Simulation summary

According to the study of a defect (r2SCAN, against HSE06's band edges), a substitutional antimony impurity at the titanium site in gallium titanium oxide (Ga2Ti2O7) in P2_1/c, no. 14 has a defect formation energy for a midgap Fermi level, minimized over the allowed atomic chemical potentials of 0.56 eV.
According to r2SCAN meta-GGA, Ba3Bi2TeO9 in P-3c1 has an atomic volume of 16.5 Å³ per atom. Measurements on it find a volume of 16.41 Å³/atom (diffraction).
At the r2SCAN meta-GGA level, PrAsTe in Pnma, no. 62 shows an atomic volume of 28.0 Å³ per atom. Measurements on PrAsTe (Pnma) find a volume of 26.90 Å³/atom (153 K, diffraction).
At the HSE06 with spin-orbit coupling where it matters, over all directions level, Sn2Ge2O7 in P-1, no. 2 shows a CBM effective mass of 1.33 m_0.
According to r2SCAN+rVV10, intermetallic PdZnIn in Cmcm, no. 63 has a ρ_calc of 9.34 g/cc, an energy relative to competing phases of 28 meV per atom, an E_coh per atom of 3.38 eV atom⁻¹ and a DOS at the Fermi level of 0.27 per eV per atom.
According to r2SCAN meta-GGA, the (0 0 1) intermetallic ScRhAl surface in Pnma, no. 62 has a WF of 3.48 eV.
According to r2SCAN+rVV10, intermetallic ZrAu2 in I4/mmm, no. 139 has a contribution of {001} to the surface area of the equilibrium crystal shape (ECS) of 4 %.
At the r2SCAN meta-GGA level, intermetallic NiZnAl4 in I4_1/amd, no. 141 (wavelength: 633, thickness: 10) shows a b* (yellowness/blueness) of -22, a CIELAB chroma of 23, a solar absorptance of a flat surface of 33 %, a daylight transmittance at a film thickness of 10 nm of 34 %, a hyperbolic bandwidth of 0.00 eV and a polarization-dependent reflectance difference (633 nm) of 1 points.
According to r2SCAN meta-GGA, the (1 0 9) intermetallic Fe5Pt4 surface in I4/mmm, no. 139 has a WF of 4.75 eV.
At the r2SCAN meta-GGA level, the sulfur interstitial in Hf5CN4 in R-3m, no. 166 (remark: with one N atom pushed out of its site, with the framework broken) shows a binding energy of a single interstitial S atom of -4.99 eV.
According to r2SCAN meta-GGA, the (10-14) surface of Y2SiTe in R-3m has an adsorption energy of intact CH4 (r²SCAN) of -0.18 eV.
At the r2SCAN meta-GGA level, the (0 0 1) facet of scandium nitride (Sc3N2) in C2/m, no. 12 shows a surface formation energy of 1.74 J/m^2.
At the r2SCAN meta-GGA level, a neutral O vacancy in HfTi2O6 in P42/mnm (remark: unsure) shows a change in total supercell magnetisation on introducing a vacancy of 0.00 Bohr magnetons.
According to r2SCAN meta-GGA, the (11-21) intermetallic CaPd2Cu3 surface in P6/mmm, no. 191 (remark: on (11−21), C next to Ca, Cu and Pd, O to Ca and Cu) has an E_ads(dissociated CO2, adjacent fragments, r2SCAN) of -1.28 eV.
At the r2SCAN meta-GGA level, intermetallic Sr4AuCd3 in Pmm2, no. 25 shows a formation energy per atom of -0.44 eV atom⁻¹.
According to r2SCAN meta-GGA, yttrium thorium nitride (Y4ThN4) in R-3m, no. 166 has a magnetization M of 0.00 μB/atom.
According to r2SCAN meta-GGA, intermetallic VNi2Ir in I-4m2, no. 119 has a magnetization M of 0.00 μB/atom.
At the r2SCAN+rVV10 level, Ag2CdSnSe2S2 in Pc, no. 7 shows a magnetization M of 0.00 μB/atom.
At the the study of adsorption in HSE06 (starting from r2SCAN+rVV10's structures) level, the (0 1 0) orthorhombic ZnSnN2 surface in Pna2_1, no. 33 shows a S adsorption energy (HSE06) of -0.31 eV.
According to r2SCAN meta-GGA, the (105) surface of Th3Si2S in Immm has a surface formation energy of 1.11 J/m^2.
At the r2SCANh level, Mg4Hg3SnSi8P16 in I-4, no. 82 shows a calculated bandgap of 0.00 eV.
According to r2SCAN+rVV10, the (10-17) facet of lithium tin telluride (LiSnTe2) in R-3m, no. 166 has a WF of 4.56 eV.
At the r2SCAN+rVV10 level, BiPd2Te3 in P-3m1 shows a magnetization M of 0.00 μB/atom.
According to DFT (PBEsol), the (0001) facet of indium tantalum sulfide (InTaS2) in P-6m2, no. 187 has a surface formation energy of 0.33 J/m^2.
According to HSE06 with spin-orbit coupling where it matters, over all directions, calcium zirconium nitride (CaZrN2) in R-3m, no. 166 has a CBM effective mass of 0.32 m_0.
At the DD-r2SCANH with spin-orbit coupling level, AgInMo2O8 in C2 shows a DD-r2SCANH minimum direct gap minus fundamental gap of 0.04 eV.
At the r2SCAN meta-GGA level, intermetallic Mg7Ag2 in P-3m1, no. 164 shows a compression modulus of 49 GPa.
At the r2SCAN meta-GGA level, Sc2MgC in R-3m (no spin) shows an atomic volume of 19.3 Å³ per atom.
According to r2SCAN+rVV10, copper indium selenide (CuIn2Se4) in Fd-3m, no. 227 (remark: with most of the surface rearranged) has a mean surface energy of the equilibrium morphology of 0.43 J/m^2, a flatness of the Wulff construction of 1, an elongation of the equilibrium crystal shape of 1, a sphericity of the equilibrium crystal shape of 0.97 and an E_f of a 5 nm nanoparticle of -0.423 eV atom⁻¹.
At the r2SCAN meta-GGA level, potassium bismuth oxide (K4Bi2O5) in P-1, no. 2 shows a ρ_calc of 4.79 g/cc, an energy relative to competing phases of 3 meV per atom and an E_coh per atom of 3.52 eV atom⁻¹.
At the r2SCAN meta-GGA level, aluminum dissolved at low concentration in iron cobalt boride (FeCo3B4) in Pm, no. 6 shows an E_sol(Al) of -0.10 eV, a solution energy of Al at the solubility limit of 0.41 eV and a relaxation volume of the Al solute of 2.0 Å³.
According to r2SCAN meta-GGA, MnV15Si8O56 in R3, no. 146 (remark: the magnetic order is undecided) has a maximum local magnetic moment of 1.41 Bohr magnetons, a saturation magnetization of 0.02 T and a ferromagnetic stabilization energy relative to the lowest competing magnetic order of 0.0 meV per magnetic atom.